trigonal Al₄As₃P (space group P3m1) by GFN1-xTB (tight binding) => elastic constant C44 24.08 GPa, Poisson's ratio (Hill average) 0.307, Vickers hardness (empirical estimate) 4.543 GPa, longitudinal speed of sound in a polycrystal 5.553 km/s, transverse speed of sound in a polycrystal 2.930 km/s, elastic Debye temperature 350.5 K
rhombohedral TiTa₆ (space group R3̄) by PET-OMat-S (machine-learned potential) => elastic constant C44 29.29 GPa
Ba2TiNbO6 (space group P4/mmm) by SevenNet-0 (machine-learned potential) => elastic constant C44 82.88 GPa
rock-salt InAs (space group Fm-3m) by PBE+D3(BJ) => elastic constant C44 15.99 GPa, Poisson's ratio (Hill average) 0.320, longitudinal speed of sound in a polycrystal 3.962 km/s, transverse speed of sound in a polycrystal 2.037 km/s, elastic Debye temperature 239.1 K; vs observed: InAs (F-43m): Poisson's ratio = 0.3, longitudinal speed of sound = 4.35 km/s, transverse speed of sound = 2.35 km/s; InAs (sphalerite, F-43m): Debye temperature = 249 K
B2 RhAl (space group Pm-3m) by DFT-r2SCAN => elastic constant C44 116.8 GPa, Poisson's ratio (Hill average) 0.294, longitudinal speed of sound in a polycrystal 6.540 km/s, transverse speed of sound in a polycrystal 3.532 km/s, elastic Debye temperature 494.6 K
tetragonal Ga₄AlP₅ (space group I4̄m2) by GFN1-xTB (tight binding) => elastic constant C44 50.12 GPa, Poisson's ratio (Hill average) 0.262, Vickers hardness (empirical estimate) 5.881 GPa, longitudinal speed of sound in a polycrystal 5.928 km/s, transverse speed of sound in a polycrystal 3.367 km/s, elastic Debye temperature 396.1 K
cubic LiAlPtSn (space group F4̄3m), in the LiMgPtSn lattice by DFT (LDA) => elastic constant C44 24.85 GPa, Poisson's ratio (Hill average) 0.417, longitudinal speed of sound in a polycrystal 3.705 km/s, transverse speed of sound in a polycrystal 1.399 km/s, elastic Debye temperature 186.5 K
tetragonal Ta₃NbAl₄ (space group I4/mmm) by SevenNet-l3i5 (machine-learned potential) => elastic constant C44 48.60 GPa, Poisson's ratio (Hill average) 0.414
K (space group Fm-3m) by DFT-r2SCAN => elastic constant C44 2.67 GPa
trigonal In₃Al₃P₅As (space group P3m1) by GFN1-xTB (tight binding) => elastic constant C44 20.67 GPa
hexagonal NbPbS₂ (space group P6₃/mmc) by DFT-PBE => elastic constant C44 7.46 GPa, Poisson's ratio (Hill average) 0.335
body-centered cubic W by DFT-r2SCAN => elastic constant C44 146.5 GPa; vs observed: C44 = 151.4 GPa (cubic, single crystal, 293 K)
L12 NbRu3 (space group Pm-3m) by DFT-PBE => elastic constant C44 174.0 GPa, Poisson's ratio (Hill average) 0.295, longitudinal speed of sound in a polycrystal 6.363 km/s, transverse speed of sound in a polycrystal 3.430 km/s, elastic Debye temperature 464.2 K
rhombohedral MgZnSn₂O₆ (space group R3) by rigid-ion Morse (force field) => elastic constant C44 47.19 GPa, Poisson's ratio (Hill average) 0.312, longitudinal speed of sound in a polycrystal 6.159 km/s, transverse speed of sound in a polycrystal 3.222 km/s, elastic Debye temperature 477.6 K
tetragonal NbP (space group I4₁md) by DFT-PBEsol => elastic constant C44 104.9 GPa, Poisson's ratio (Hill average) 0.269, longitudinal speed of sound in a polycrystal 7.292 km/s, transverse speed of sound in a polycrystal 4.101 km/s, elastic Debye temperature 544.4 K; vs observed: C44 = 109 GPa (tetragonal non-centrosymmetric, single crystal, 77 K, ultrasound pulse-echo)
rhombohedral YSc₂InN₄ (space group R3m) by PET-MAD-S 1.6+D3(BJ) (machine-learned potential) => elastic constant C44 108.8 GPa
rhombohedral LiBiO₃ (space group R3̄c) by SevenNet-0 (machine-learned potential) => elastic constant C44 59.03 GPa, Poisson's ratio (Hill average) 0.278, longitudinal speed of sound in a polycrystal 4.915 km/s, transverse speed of sound in a polycrystal 2.727 km/s, elastic Debye temperature 387.8 K
hexagonal K3Bi (space group P63/mmc) by PET-OMAD-S+D3(BJ) (machine-learned potential) => elastic constant C44 4.87 GPa, Poisson's ratio (Hill average) 0.254, longitudinal speed of sound in a polycrystal 2.596 km/s, transverse speed of sound in a polycrystal 1.492 km/s, elastic Debye temperature 143.9 K
TiSi5N8 (space group I-4) by MACE-MPA-0 (machine-learned potential) => elastic constant C44 136.8 GPa
trigonal CdSiMoO₆ (space group P312) by PET-OMat-S+D3(BJ) (machine-learned potential) => elastic constant C44 40.86 GPa, Poisson's ratio (Hill average) 0.313, longitudinal speed of sound in a polycrystal 6.293 km/s, transverse speed of sound in a polycrystal 3.281 km/s, elastic Debye temperature 485.8 K
rhombohedral GaAl₆P₇ (space group R3m) by MACE-MPA-0+D3(BJ) (machine-learned potential) => elastic constant C44 37.36 GPa
tetragonal Fe₂Co₃Ni₃ (space group P4̄m2) by PET-OMat-S (machine-learned potential) => elastic constant C44 138.1 GPa
rhombohedral BiInN₂ (space group R3̄m) by PET-OMat-S (machine-learned potential) => elastic constant C44 56.58 GPa, Poisson's ratio (Hill average) 0.330, longitudinal speed of sound in a polycrystal 4.863 km/s, transverse speed of sound in a polycrystal 2.447 km/s, elastic Debye temperature 331.3 K
tetragonal Be₃MgO₄ (space group I4̄2m) by MACE-MPA-0 (machine-learned potential) => elastic constant C44 134.1 GPa, Poisson's ratio (Hill average) 0.266, longitudinal speed of sound in a polycrystal 10.13 km/s, transverse speed of sound in a polycrystal 5.720 km/s, elastic Debye temperature 939.6 K
trigonal Ga₃P₂As (space group P3m1) by MACE-MPA-0 (machine-learned potential) => elastic constant C44 37.26 GPa
tetragonal La₂SbF₂Cl (space group P4mm) by PET-MAD-S 1.6 (machine-learned potential) (remark: doubtful: the cell is unstable against strain in DFT) => elastic constant C44 11.06 GPa
Ca3Ag3PSb2 (space group P-6), on the lattice of Ca3Ag3PAs2 by PET-OMat-S (machine-learned potential) => elastic constant C44 49.80 GPa, Poisson's ratio (Hill average) 0.300, longitudinal speed of sound in a polycrystal 4.701 km/s, transverse speed of sound in a polycrystal 2.511 km/s, elastic Debye temperature 301.1 K
tetragonal Bi₂ScAlO₆ (space group P4/mmm) by MACE-MPA-0 (machine-learned potential) => elastic constant C44 84.12 GPa, Poisson's ratio (Hill average) 0.272, longitudinal speed of sound in a polycrystal 5.912 km/s, transverse speed of sound in a polycrystal 3.309 km/s, elastic Debye temperature 475.3 K
VW4Si10 (space group I4/mmm) by PET-OMAD-S (machine-learned potential) => elastic constant C44 169.6 GPa, Poisson's ratio (Hill average) 0.186, longitudinal speed of sound in a polycrystal 6.891 km/s, transverse speed of sound in a polycrystal 4.279 km/s, elastic Debye temperature 594.0 K
B2 LuAu (space group Pm3̄m), in the YAu lattice by DFT-PBEsol => elastic constant C44 36.84 GPa, Poisson's ratio (Hill average) 0.311, longitudinal speed of sound in a polycrystal 3.030 km/s, transverse speed of sound in a polycrystal 1.587 km/s, elastic Debye temperature 187.6 K
tetragonal Ni₂TeO₆ (space group P4₂/mnm) by MACE-MPA-0 (machine-learned potential) => elastic constant C44 64.26 GPa, Poisson's ratio (Hill average) 0.281, longitudinal speed of sound in a polycrystal 6.060 km/s, transverse speed of sound in a polycrystal 3.344 km/s, elastic Debye temperature 501.9 K
tetragonal Bi₂O₂Te (space group I4/mmm), in the Bi₂O₂Se lattice by DFT-PBEsol => elastic constant C44 58.37 GPa